First-principles data

Compound	Symmetry	System	observed	Theory	Remark	Result
β-zinc diphosphide	P2<sub>1</sub>/c, monoclinic	-	band gap 1.6 eV (beta, monoclinic, exciton optical spectroscopy)	TASK	-	calculated widest gap near the Fermi level 1.357 eV; calculated gap between filled and empty levels 1.357 eV
Mo<sub>2</sub>SSe<sub>2</sub>Te	-	Sb<sub>Se</sub> center (site 2 of 2) in a sheet, 1 in every 12 substituted	-	TASK	-	calculated widest gap near the Fermi level 1.275 eV; calculated gap between filled and empty levels 0.000 eV
Ba2MnS3	Pnma	-	-	DFT-PBEsol	not the ground state	calculated widest gap near the Fermi level 0.871 eV; calculated gap between filled and empty levels 0.871 eV
mercury(II) oxide (HgO)	P3<sub>2</sub>21, trigonal	P<sub>O</sub> center, 1 in every 12 substituted	undoped HgO (Pnma): band gap 1.9 eV (powder)	OFR2	-	calculated widest gap near the Fermi level 0.341 eV; calculated gap between filled and empty levels 0.341 eV
chalcopyrite silver aluminium sulfide	I-42d, tetragonal	Va<sub>Ag</sub><sup>×</sup> center, 40-site supercell	undoped AgAlS2 (chalcopyrite, I-42d): band gap 3.13 eV	DFT-PBEsol	-	calculated widest gap near the Fermi level 1.989 eV; calculated gap between filled and empty levels 0.000 eV
Sc<sub>2</sub>In<sub>3</sub>Ga<sub>3</sub>N<sub>8</sub>	Cm, monoclinic	Va<sub>Ga</sub><sup>×</sup> center (site 3 of 3), 32-site supercell	-	DFT-HSE06	doubtful: the cell, or its vacuum, may be too small for this result	calculated widest gap near the Fermi level 1.282 eV; calculated gap between filled and empty levels 1.282 eV; net spin moment of the cell 1 μB; largest spin moment on one atom 0.647 μB
ordered AgTe<sub>0.5</sub>S<sub>1.5</sub>	Cc, monoclinic	-	-	DD-RSH-CAM	doubtful: the step to a band edge, which was taken from another method's bands, may not hold here	calculated widest gap near the Fermi level 2.798 eV; calculated gap between filled and empty levels 2.798 eV
RuOsSe4	P2/m	neutral Ru vacancy, 24-atom cell	-	DFT-HSE06	-	calculated widest gap near the Fermi level 0.502 eV; calculated gap between filled and empty levels 0.000 eV
zinc gallium selenide (ZnGa<sub>2</sub>Se<sub>4</sub>)	P-42m, tetragonal	Hg<sub>Ga</sub> center, 1 in every 8 substituted	undoped ZnGa2Se4 (phase not stated): band gap 2.2 eV (298 K, approximate; structure uncertain)	DFT (LDA)	-	calculated widest gap near the Fermi level 0.962 eV; calculated gap between filled and empty levels 0.000 eV
CdTlN<sub>3</sub>O<sub>6</sub>	R3, rhombohedral	Se<sub>O</sub> center (site 1 of 2), 8.33% Se doping	-	DFT-PBEsol	-	calculated widest gap near the Fermi level 0.981 eV; calculated gap between filled and empty levels 0.981 eV
tetragonal strontium molybdate	-	Ir<sub>Sr</sub> center, 1 in every 4 substituted	-	DD-RSH-CAM	-	calculated widest gap near the Fermi level 4.431 eV; calculated gap between filled and empty levels 4.431 eV; net spin moment of the cell 1 μB; largest spin moment on one atom 0.661 μB
Ag3VTe4	P-43m	-	-	MN12-SX	-	calculated widest gap near the Fermi level 1.218 eV; calculated gap between filled and empty levels 1.218 eV
K<sub>2</sub>SrCr<sub>2</sub>O<sub>8</sub>	R-3m, rhombohedral	Va<sub>Cr</sub><sup>×</sup> center, 26-site supercell	-	GW (G0W0@r²SCAN)	doubtful: the cell's symmetry or starting geometry may have kept it from a lower structure	calculated widest gap near the Fermi level 4.426 eV; calculated gap between filled and empty levels 4.426 eV
CaGeTe2	Pm	B substituting for Ge, 1 in 8	-	PBEsol0	doubtful	calculated widest gap near the Fermi level 0.936 eV
GeSi<sub>4</sub>C<sub>4</sub>Sn	I-4, tetragonal	-	-	DD-r²SCANH	-	calculated widest gap near the Fermi level 1.854 eV; calculated gap between filled and empty levels 1.854 eV
Mg<sub>2</sub>Cd<sub>2</sub>ZnTe<sub>5</sub>	I-4m2, tetragonal	In<sub>Cd</sub> center, 10% In doping	-	SOGGA11-X	doubtful: the k-mesh, or the interpolation on it, may be too coarse	calculated widest gap near the Fermi level 2.022 eV; net spin moment of the cell 1 μB; largest spin moment on one atom 0.233 μB
ordered CdS<sub>0.5</sub>Te<sub>0.5</sub>	P3m1, trigonal	Va<sub>Te</sub><sup>×</sup> center (site 2 of 3), 36-site supercell	-	DFT-HSE06	-	calculated widest gap near the Fermi level 1.001 eV; calculated gap between filled and empty levels 1.001 eV
magnesium metavanadate (MgV<sub>2</sub>O<sub>6</sub>)	C2/m, monoclinic	Va<sub>Mg</sub><sup>×</sup> center, 54-site supercell	-	r²SCANh	-	calculated widest gap near the Fermi level 2.462 eV; calculated gap between filled and empty levels 0.288 eV; net spin moment of the cell 2 μB; largest spin moment on one atom 0.561 μB
magnesium boron nitride (Mg<sub>3</sub>BN<sub>3</sub>)	P4/mmm, tetragonal	-	-	DFT-HSE06	-	calculated widest gap near the Fermi level 1.255 eV; calculated gap between filled and empty levels 1.255 eV
TiVO<sub>3</sub>	R32, rhombohedral	-	-	DFT-HSE06	-	calculated widest gap near the Fermi level 1.100 eV; calculated gap between filled and empty levels 1.100 eV; largest spin moment on one atom 2.011 μB
magnesium acetylide (MgC<sub>2</sub>)	P4<sub>2</sub>/mnm, tetragonal	-	-	DD-RSH-CAM	-	calculated widest gap near the Fermi level 4.883 eV; calculated gap between filled and empty levels 4.883 eV
HgZn<sub>2</sub>Se<sub>2</sub>Te	P3m1, trigonal	-	-	DFT-HSE06	-	calculated widest gap near the Fermi level 0.922 eV; calculated gap between filled and empty levels 0.922 eV
wurtz-stannite Cu<sub>2</sub>CdSiSe<sub>4</sub>	-	Bi<sub>Si</sub> center, 1 in every 4 substituted	-	r²SCAN+SOC	-	calculated widest gap near the Fermi level 0.840 eV; calculated gap between filled and empty levels 0.000 eV
HgZn5Se6	P1	Cu substituting for Zn (site 1 of 5), 1 in 20	-	DFT-r2SCAN	-	calculated widest gap near the Fermi level 1.139 eV; calculated gap between filled and empty levels 0.000 eV
Ga<sub>2</sub>AlBAs<sub>4</sub>	R3m, rhombohedral	Va<sub>B</sub><sup>×</sup> center, 72-site supercell	-	PBEsol+D3(BJ)	-	calculated widest gap near the Fermi level 0.237 eV; calculated gap between filled and empty levels 0.000 eV
Cd<sub>3</sub>SeTe<sub>2</sub>	Cm, monoclinic	Va<sub>Se</sub><sup>×</sup> center (site 2 of 2), 36-site supercell	-	DFT-r2SCAN	-	calculated widest gap near the Fermi level 1.397 eV; calculated gap between filled and empty levels 1.397 eV
BaH<sub>2</sub>I<sub>2</sub>O<sub>7</sub>	C2/c, monoclinic	Br<sub>O</sub> center (site 4 of 4), 1 in every 14 substituted	-	DFT-PBEsol	-	calculated widest gap near the Fermi level 1.464 eV; calculated gap between filled and empty levels 0.000 eV
LuWO4Cl	P-1	neutral W vacancy, 28-atom cell	-	vdW-DF	-	calculated widest gap near the Fermi level 1.381 eV; calculated gap between filled and empty levels 1.026 eV
Hf2ZrSiC4	P3m1	B substituting for Si, 1 in 4	-	DFT-PBEsol	doubtful	calculated widest gap near the Fermi level 0.287 eV
stannite-type Cu<sub>2</sub>HgGeS<sub>4</sub>	-	-	Cu2HgGeS4 (high-temperature orthorhombic, Pmn21): band gap 1.6 eV	r²SCAN+D3(BJ)	-	calculated widest gap near the Fermi level 0.354 eV; calculated gap between filled and empty levels 0.354 eV
HfTiSnS6	-	neutral Ti-on-Hf antisite in a sheet, 36-atom cell	-	HISS+SOC	-	calculated widest gap near the Fermi level 1.692 eV; calculated gap between filled and empty levels 1.692 eV
zinc telluride (ZnTe)	P6<sub>4</sub>22, hexagonal	Si<sub>Zn</sub> center, 16.7% Si doping	undoped ZnTe (F-43m): band gap 2.26 eV (298 K)	PBEsol+U	-	calculated widest gap near the Fermi level 0.512 eV; calculated gap between filled and empty levels 0.512 eV